Simulation summary

Formula; Symmetry; Case; Method; Remark; Result; observed
Heusler ScAu2Al; -; -; r²SCAN; -; mean atomic volume 17.6 Å³/atom; -
(10-10)-oriented trigonal ordered In0.0625Ga0.9375N surface; #156; against: water; band alignment in DD-RSH-CAM (as a correction to r2SCAN); -; "energy offset E_CBM − E(H⁺/H₂) at pH 7 (DD-RSH-CAM, vacuum scale) 0.88 eV; energy of the water oxidation level at pH 7 relative to the DD-RSH-CAM valence band maximum 1.27 eV; lower of the DD-RSH-CAM driving forces for HER and OER at pH 7 0.88 eV"; -
BaGaGeH; P3m1; (10-11) surface; r2SCAN+rVV10; may be polar; surface energy σ 0.89 J/m2; -
(211)-oriented Heusler Cu2ZrAl surface; -; -; r2SCAN+rVV10; -; work function 3.95 eV; -
(110)-oriented cubic Sc3GaO surface; #221; -; r2SCAN+rVV10; -; surface energy σ 1.66 J/m2; -
(331)-oriented L21 ScAu2In surface; -; -; r²SCAN; -; surface energy σ 1.09 J/m2; -
monoclinic Zr2ON2; #12; Si_N center; the study of a defect (r2SCAN, against HSE06's band edges); -; "defect formation enthalpy at mid-gap EF under the growth conditions most favourable to the defect 4.07 eV; photon energy ħω_max at the maximum of the defect emission band 2.05 eV; defect capture barrier Eb (classical) 2.95 eV"; -
Zn16S15Br; I-43m; -; r²SCAN; -; E_form -0.90 eV/atom; -
(211)-oriented cubic Zn16S15Cl surface; #217; -; r²SCAN; -; surface energy σ 0.49 J/m2; -
β-Ga2O3; C2/m; Li on Ga's site; the study of a defect (r2SCAN, against HSE06's band edges, with one trapped carrier's self-interaction removed); -; defect formation enthalpy at mid-gap EF under the growth conditions most favourable to the defect 3.24 eV; -
cubic Au2HfAl; #225; compare: mixture; BEEF-vdW against the same mixture; -; ΔE vs. competing-phase mixture (BEEF-vdW) 14 meV/atom; -
tetragonal Pa3Al; #139; -; r2SCAN+rVV10; -; mean atomic volume 22.4 Å³/atom; -
cubic Ga27As26Se; #216; -; r²SCAN; -; net spin moment 0.00 μB per atom; -
(211)-oriented B2 ScAu surface; -; -; r²SCAN; -; work function 3.48 eV; -
wurtzite AlN; P63mc; -; an optimally tuned hybrid; -; computed Eg 6.50 eV; band gap = 6.2 eV (adamantine, 300 K)
tetragonal La2SbSe; #123; -; r2SCAN+rVV10; -; net spin moment 0.00 μB per atom; -
trigonal Ga16PN15; #156; -; r2SCANh; -; net spin moment 0.00 μB per atom; -
AlB2-type hafnium diboride; #191; -; r2SCAN+rVV10; -; net spin moment 0.00 μB per atom; -
(10-14)-oriented rhombohedral Ba2AgO2Cl surface; #166; -; r2SCAN+rVV10; -; surface energy σ 0.51 J/m2; -
(110)-oriented tetragonal ThMg2Si2 surface; #123; -; r²SCAN; -; work function 3.68 eV; -
rhombohedral Sr2AuO2I; #166; -; r2SCAN+rVV10; -; mean atomic volume 24.4 Å³/atom; -
RuSi31; I-43m; (100) surface; r²SCAN; may be polar; surface energy σ 1.52 J/m2; -
trigonal SrGaGeH; #156; -; r2SCAN+rVV10; -; mean atomic volume 18.9 Å³/atom; -
(112)-oriented orthorhombic Y2Ir2Ga surface; #71; -; r²SCAN; -; work function 3.52 eV; -
D022 TaNi3; #139; -; r2SCAN+rVV10; -; E_form -0.35 eV/atom; -
D022 titanium trialuminide; -; -; r2SCAN+rVV10; -; bulk modulus 117 GPa; bulk modulus = 97 GPa (ultrasonic pulse echo)
cubic ordered Cd0.25Zn0.75Se; #215; Cd_Zn center; the study of a defect (r2SCAN, against HSE06's band edges); -; defect formation enthalpy at mid-gap EF under the growth conditions most favourable to the defect 0.04 eV; -
cubic antiperovskite Ba3SnO; -; -; r2SCAN+rVV10; -; computed Eg 0.00 eV; -
LiRhIn2; Fm-3m; (110) surface; r2SCAN+rVV10; -; surface energy σ 1.16 J/m2; -
tetragonal Y2AsSe; #123; -; r2SCAN+rVV10; -; net spin moment 0.00 μB per atom; -
rock-salt CaS; Fm-3m; -; r²SCAN; -; E_form -2.46 eV/atom; formation enthalpy = -482 kJ/mol, or -2.5 eV/atom (cubic)
Mg26NiO27; Fm-3m; -; r²SCAN; -; mean atomic volume 9.2 Å³/atom; -